Simulation summary

[DD-r2SCANH] rhombohedral PbB2ZrO6 (R-3, rhombohedral): calculated band gap = 6.4 eV
[evGW@r2SCAN] tetragonal lithium molybdenum telluride (Li2MoTe4) (I-42m, tetragonal): calculated band gap = 1.4 eV
[TM] hexagonal Co4PdCu intermetallic (P-6, hexagonal), +0.8% uniaxial strain along [11-20]: calculated band gap = 0.0 eV
[SOGGA] rhombohedral Ca2Rh3Zn intermetallic (R-3m, rhombohedral): calculated band gap = 0.0 eV
[rVV10] orthorhombic CH4N2O (P2_12_12, orthorhombic), at 2 GPa: calculated band gap = 5.2 eV
[DFT (LDA)] orthorhombic LuSiNO2 (Imma, orthorhombic): calculated band gap = 2.1 eV
[DFT-HSE06] orthorhombic potassium indium sulfide (KInS2) (Pna2_1, orthorhombic), +1% biaxial strain in the (100) plane: calculated band gap = 3.1 eV
[DFT-PBEsol] trigonal lead metaantimonate (PbSb2O6) (P-31m, trigonal), -0.75% uniaxial strain along [1-100]: calculated band gap = 1.9 eV; vs experiment: PbSb2O6 (P-31m): optical gap = 3.54 eV (taking the edge as indirect, at an unstated temperature, by diffuse reflectance, on a powder)
[N12-SX] tetragonal cesium magnesium lead phosphide (Cs2MgPbP2) (P-4m2, tetragonal): calculated band gap = 0.0 eV
[DFT-HSE06] Mg4ZnSe5 (R-3m), on the lattice of Cd4ZnSe5: calculated band gap = 1.7 eV
[DFT-HSE06] tetragonal Mg3LaHf2 intermetallic (P4/mmm, tetragonal) (remark: doubtful: it relaxed to a cell whose proportions differ from the given one's by over 8%): calculated band gap = 0.0 eV
[optB86b-vdW] trigonal NbSn4S6Se4 (P3m1, trigonal): calculated band gap = 0.0 eV
[DFT-HSE06] tetragonal cesium beryllium antimonide (CsBe4Sb3) (P4/mmm, tetragonal) (remark: doubtful): calculated band gap = 0.2 eV
[DFT-PBEsol] rhombohedral strontium calcium gallium oxide (SrCa2Ga4O9) (R32, rhombohedral), on the lattice of SrCa2In4O9: calculated band gap = 1.2 eV
[evGW0@PBEsol] triclinic Cu2ZnCdGa2S6 (P1, triclinic), -1.2% biaxial strain in the (001) plane: calculated band gap = 1.3 eV
[DFT (LDA)] orthorhombic CuPt2NiAl4 intermetallic (Cmmm, orthorhombic): calculated band gap = 0.0 eV
[DFT (LDA)] trigonal silver gallium sulfide (AgGaS2) (P3m1, trigonal), -3% uniaxial strain along [11-20]: calculated band gap = 0.5 eV; vs experiment: unstrained AgGaS2 (chalcopyrite, I-42d): band gap = 2.64 eV (298 K, direct)
[DFT-PBEsol] hexagonal LaCu3Al2 intermetallic (P6/mmm, hexagonal), on the lattice of LaAg3Al2: calculated band gap = 0.0 eV
[HSE06+D3(BJ)] monoclinic zirconium tin selenide (Zr4SnSe10) (C2/m, monoclinic): calculated band gap = 0.8 eV
[DFT-HSE06] rhombohedral GaBN2 (R3m, rhombohedral): calculated band gap = 4.1 eV
[DFT-HSE06] HfZrGeSe6 (P3m1): calculated band gap = 0.0 eV
[HSE06+D3(BJ)] monoclinic Sb2PTe3 (Cm, monoclinic), +1% uniaxial strain along [001]: calculated band gap = 0.0 eV
[DFT-PBEsol] monoclinic Ti4NbMo3Fe4 intermetallic (P2/m, monoclinic), at 8 GPa: calculated band gap = 0.0 eV
[DFT-PBEsol] tetragonal CaAu2Sn7 intermetallic (I4/mmm, tetragonal), +1.5% uniaxial strain along [001]: calculated band gap = 0.0 eV
[DFT-HSE06] tetragonal tin cadmium sulfide (Sn2CdS3) (I4/mmm, tetragonal), I4mm order: calculated band gap = 0.0 eV
[DFT-HSE06] tetragonal Lu5Cu4Al intermetallic (P4/mmm, tetragonal): calculated band gap = 0.0 eV
[DFT-PBEsol] KGaTe2 (I-42d), on the lattice of AgGaTe2: calculated band gap = 1.9 eV
[DFT-PBEsol] tetragonal YScAu2Cd2 intermetallic (P4/mmm, tetragonal), -3% biaxial strain in the (110) plane: calculated band gap = 0.0 eV
[BEEF-vdW] triclinic RbPH (P1, triclinic): calculated band gap = 1.7 eV
[LDA (VWN)] tetragonal lead cadmium sulfide (Pb2CdS3) (I4/mmm, tetragonal), +0.5% biaxial strain in the (110) plane (remark: doubtful: the gap is so narrow that the bands may be crossed or inverted): calculated band gap = 0.1 eV
[TM] Hf6PtSn (P-3): calculated band gap = 0.0 eV
[DFT-HSE06] rhombohedral LaYSbAs (R3m, rhombohedral): calculated band gap = 0.0 eV